antifluorite Na2O was studied in GGA-PBEsol, where its cell length a equals 5.529 Å, its mass density equals 2.435 g cm⁻³ and its mean nearest-neighbour (NN) spacing equals 2.394 Å. Experiment gives it a = 5.56 Å (cF12) and a density of 2.39 g/cm³ (298 K).

SrCd2Ge2 (I4/mmm) was studied in GGA-PBEsol, where its cell length a equals 4.469 Å, its lattice constant c equals 11.68 Å, its mass density equals 6.520 g cm⁻³ and its mean nearest-neighbour (NN) spacing equals 2.803 Å. When it is measured, a = 4.56, c = 11.63 Å (diffraction) and the density is 6.28 g/cm³ (ThCr2Si2 type, X-ray density, X-ray diffraction).